orthorhombic Tl₄ClBr₃ (Cmmm, #65); RPBE (remark: doubtful: it includes the strain energy of another functional's geometry); E_f: -0.90 eV atom⁻¹
SrCa3Si8 (C222), -3.6% uniaxial strain along [010]; r²SCAN (remark: doubtful); strain-induced change in total energy: 12.92 meV atom⁻¹
NbTa (Cmmm); GGA-PBE (remark: doubtful: it includes the strain energy of another functional's geometry); E_f: 0.01 eV atom⁻¹
orthorhombic Pb₂TiHfO₆ (Amm2, #38), pressurized to 3 GPa; MACE-MPA-0+D3(BJ) (machine-learned potential); atomic volume: 13.2 Å³ per atom
orthorhombic Mn₂PAs (Pmn2₁, #31), biaxially strained by +1.5% in the (001) plane; GGA-PBEsol (remark: doubtful: the average over energy may be far from the value at the Fermi level itself, and can even change the other way); N(E) within ~0.2 eV of EF: 0.553 states/eV per atom
trigonal MgZnSe₂ (P3m1, #156), uniaxial strain ε = +0.75% along [0001]; GGA-PBEsol; atomic volume: 24.3 Å³ per atom
alpha-gadolinium dicarbide; MACE-MPA-0 (machine-learned potential) (remark: not the ground state; without LO-TO splitting); maximum zone-center phonon frequency (no LO-TO splitting): 1645 cm^-1
monoclinic TaNbV₂O₁₀ (Pm, #6); vdW-DF-C09 (remark: doubtful: it includes the strain energy of another functional's geometry); E_f: -2.74 eV atom⁻¹
HfSe2 (Pa-3); PBE+D3(BJ); atomic volume: 23.3 Å³ per atom
tetragonal Ir₂Pd (I4/mmm, #139); PBE+SOC; N(E) within ~0.2 eV of EF: 1.220 states/eV per atom; Fermi velocity averaged over the Fermi surface: 3.833 10⁵ m/s
Mg2ScAl3O8 (R-3m); GGA-PBEsol; E_f: -3.13 eV atom⁻¹
BaCaAu2Si2 (Pmm2); GGA-PBEsol; E_f: -0.60 eV atom⁻¹
cubic MnCoNiSi (F4̄3m, #216); SevenNet-l3i5 (machine-learned potential); atomic volume: 11.3 Å³ per atom
rutile magnesium fluoride (P4₂/mnm, #136), pressurized to 2.5 GPa; GW (G0W0 from PBE); theoretical direct gap Eg,dir: 11.67 eV [observed: MgF2 (P42/mnm) at ambient pressure: band gap = 12.4 eV (reflectance)]
HfTiSe2Te2, sheet, -1% biaxial strain in its plane; GGA-PBE; theoretical electronic band gap: 0.00 eV
trigonal YScGaN₃ (P3m1, #156), using the YScInN₃ cell parameters; GGA-PBEsol; mean nearest-neighbour (NN) spacing: 2.298 angstrom; average of the 6 shortest interatomic distances from the Ga site: 2.272 angstrom
InGa3O6 (R3); HSE06@PBE; theoretical electronic band gap: 3.37 eV [observed: In0.5Ga1.5O3 (alloy, monoclinic beta-Ga2O3 type (dominant), C2/m): band gap = 4.55 eV (film)]
hexagonal Zr₃Al₃C₅ (P6₃/mmc, #194), biaxially strained by -1.2% in the (112̄0) plane; PET-OMat-S (machine-learned potential); atomic volume: 12.1 Å³ per atom
LiAlSe2 (R-3m); PBE+D3(BJ); lowest ω_opt(Γ) (< 0 if imaginary): 110.9 cm^-1
orthorhombic MnFePtNi (Pmm2, #25); PET-OMat-S (machine-learned potential); compression modulus: 135 GPa
trigonal CdHgSe₂ (P3m1, #156), uniaxial strain ε = +1.2% along [11̄00]; optB88-vdW; lowest ω_opt(Γ) (< 0 if imaginary): 26.78 cm^-1
tetragonal K₂Na₂OCl₂ (I4/mmm, #139); GGA-PBE; E_f: -1.51 eV atom⁻¹
rhombohedral PbZnS₂ (R3̄m, #166); GGA-PBE (remark: doubtful: the gap is so narrow that the bands may be inverted); CBM effective mass: 0.21 m_e
trigonal MgZn₂S₂Se (P3m1, #156); PET-OMat-S+D3(BJ) (machine-learned potential); E_f: -0.99 eV atom⁻¹